Task: estimate the PBEsol result for FH4K5 [C2/m, monoclinic].
Answer: formation energy -0.72 eV per atom

Q: What does r2SCAN give for Ge4SSeTe2 [R3m, rhombohedral] ((0001) plane strained biaxially by -0.5%) (remark: without LO-TO splitting)?
A: The highest zone-center phonon frequency is 242 cm⁻¹.

Q: What does HSE06 give for BaMnGa2Ge [P4/mmm] (-1.2% biaxial strain in the (100) plane) (remark: without LO-TO splitting)?
A: The highest zone-center phonon frequency is 368 cm⁻¹.

Task: estimate the r2SCAN result for BeCdSe2 [Pmc21, orthorhombic].
Answer: lowest optical phonon at the zone centre (negative if imaginary) 44.06 cm⁻¹

Q: What does LDA give for rubidium hexafluorotantalate(V) [Fm-3m, cubic]?
A: The computed band gap is 6.63 eV.

Q: What does r2SCAN give for Ti3Sb [Pm-3m]?
A: The volume is 17.8 Å³ per atom.
Experiment gives Ti3Sb (Pm-3n) a volume of 17.76 Å³/atom (diffraction).

Q: What does PBEsol give for Sr4SbCl5 [Immm]?
A: The transverse speed of sound in a polycrystal is 2.092 km/s and the elastic Debye temperature is 219.8 K.

Task: estimate the DD-r2SCANH result for Cd3S3TeZn [Pm, monoclinic] ((010) plane strained biaxially by -0.5%).
Answer: computed smallest direct gap 2.249 eV

Task: estimate the MACE-MPA-0 (machine-learned potential) result for MgPbS6Sn4 [P2/m, monoclinic].
Answer: bulk modulus 51 GPa

Q: What does PBEsol give for Al2HfMg [P4/mmm, tetragonal]?
A: The volume is 17.8 Å³ per atom.

Task: estimate the PET-OMat-S (machine-learned potential) result for Au3GaSb2 [I4/mmm].
Answer: lowest optical phonon at the zone centre (negative if imaginary) 14.79 cm⁻¹

Q: What does WC give for BPt2 [Fm-3m, cubic] (remark: doubtful: it includes the strain energy of another functional's geometry)?
A: The energy relative to the Pnnm structure is 32.41 meV/atom.

Q: What does LDA give for IrRhS6Sr [P312, trigonal]?
A: The density of states within about 0.2 eV of the Fermi level is 0.439 states/eV per atom.

Task: estimate the LAK result for A15 PdV3.
Answer: formation energy -0.06 eV per atom

Task: estimate the LDA result for BiIn2P [P-4m2, tetragonal].
Answer: energy of mixing from InP and InBi in the F-43m structure 76.03 meV/atom

Task: estimate the HSEsol result for AlAs2In4Sb3 [Imm2, orthorhombic].
Answer: volume 30.2 Å³ per atom

Q: What does PBEsol give for AlNaS2 [P-3m1, trigonal]?
A: The computed band gap is 2.63 eV.

Q: What does HSE06 give for V4NbGe4 [I4/m]?
A: The volume is 15.1 Å³ per atom.

Q: What does HSE06 give for B4TiY [Immm, orthorhombic] (with the lattice vectors of YZrB4)?
A: The density of states within about 0.2 eV of the Fermi level is 0.202 states/eV per atom.

Q: What does SevenNet-l3i5 (machine-learned potential) give for Ca3GeO5 [P-43m]?
A: The lowest optical phonon at the zone centre (negative if imaginary) is 125.6 cm⁻¹.

Q: What does PBEsol give for Li2Mg2TlGaO6 [C2]?
A: The volume is 9.9 Å³ per atom.

Q: What does PBEsol give for CdCu2S2Se2Sn [C2, monoclinic] ((001) plane strained biaxially by -0.75%)?
A: The lowest optical phonon at the zone centre (negative if imaginary) is 50.49 cm⁻¹.

Q: What does PET-OMAD-S (machine-learned potential) give for Y4Cu4O4SSe3 [P4mm]?
A: The elastic constant C44 is 29.74 GPa, the Poisson's ratio (Hill average) is 0.300, the longitudinal speed of sound in a polycrystal is 4.747 km/s, the transverse speed of sound in a polycrystal is 2.536 km/s and the elastic Debye temperature is 338.1 K.

Q: What does SevenNet-0 (machine-learned potential) give for La2Ru3Pt [R-3m] (remark: without LO-TO splitting)?
A: The highest zone-center phonon frequency is 209 cm⁻¹.

Q: What does r2SCAN give for AsGa5N4 [Imm2, orthorhombic] (with the lattice vectors of Al5N4As)?
A: The mean distance to the nearest neighbour is 1.956 Å and the mean distance from the Ga site to its first shell of neighbours is 1.930 Å.

Task: estimate the DD-r2SCANH result for monoclinic gallia.
Answer: computed band gap 5.50 eV
In the lab, it shows a band gap of 4.9 eV (direct).

Task: estimate the r2SCAN result for As2BaCu4 [Cmmm, orthorhombic] (5 GPa).
Answer: density of states within about 0.2 eV of the Fermi level 0.371 states/eV per atom

Q: What does CHGNet 0.3.0+D3(BJ) (machine-learned potential) give for 3R-MoSe2 [R3m] (+2.4% biaxial strain in the (0001) plane)?
A: The energy relative to the unstrained cell is 12.83 meV/atom and the mean in-plane stress, positive in tension is 4.066 GPa.

Q: What does r2SCAN give for Y2AuO2 [I4/mmm]?
A: The density of states within about 0.2 eV of the Fermi level is 0.175 states/eV per atom, the Drude plasma energy (mean over directions) is 4.188 eV, the Drude plasma energy (in the basal plane) is 5.118 eV, the Drude plasma energy (along c) is 0.474 eV, the resistivity times mean free path, ρλ (mean over directions) is 23.34 10⁻¹⁶ Ω m² and the resistivity times mean free path, ρλ (in the basal plane) is 15.62 10⁻¹⁶ Ω m².

Task: estimate the PBEsol result for Cl6IrLiRb2 [I4/m, tetragonal] (remark: doubtful).
Answer: hole mass (harmonic mean over directions) 2.014 m_e

Q: What does MACE-MPA-0 (machine-learned potential) give for Cu3N6TiZr2 [C2/m, monoclinic]?
A: The volume is 11.8 Å³ per atom.

Task: estimate the LDA result for AuInYZn [F-43m, cubic].
Answer: formation energy -0.61 eV per atom